Computed values

Ir₃Ge₄ in R3̄m was studied in optPBE-vdW, where its volume per atom equals 17.4 A^3/atom.
Hf₄ZrSSe₉ in Cm was studied in HSE06+D3, where its volume per atom equals 25.4 A^3/atom.
Within MACE-MPA-0+D3(BJ) (machine-learned potential), AgGaSeSO8 in C2/m (C2/m order with 100% unlike pairs) is found to have a volume per atom of 13.4 A^3/atom.
Nb₂AlN in P6₃/mmc (+1.2% (101̄0) biaxial strain) was studied in PBEsol, where its volume per atom equals 13.9 A^3/atom.
cobalt digermanide in Cmce (under uniaxial strain of +1% in the [100] direction) was studied in PBEsol, where its volume per atom equals 14.1 A^3/atom.
Pb₂CdSnTe₄ in Cccm (under uniaxial strain of +0.8% in the [100] direction) was studied in PBEsol, where its volume per atom equals 31.2 A^3/atom.
Within r2SCAN, nickel germanide in P2₁3 is found to have a volume per atom of 12.7 A^3/atom. Experiment gives NiGe (Pnma) a volume of 13.40 Å³/atom (diffraction).
Within MACE-MPA-0 (machine-learned potential), Co₄PtNi₃ in C2/m (-2.25% (100) biaxial strain) is found to have a volume per atom of 11.4 A^3/atom.
Al₅GaN₅As in P1 (+2.4% (001) biaxial strain) was studied in PBEsol, where its volume per atom equals 12.5 A^3/atom.
HfZrIr₂Co₂Cd₂ in P4̄m2 was studied in PBEsol, where its volume per atom equals 15.6 A^3/atom.
TaCu in Pm3̄m was studied in ADP (force field), where its volume per atom equals 16.0 A^3/atom.
Within r2SCAN, Ag₇Al in Fm3̄m is found to have a volume per atom of 17.0 A^3/atom.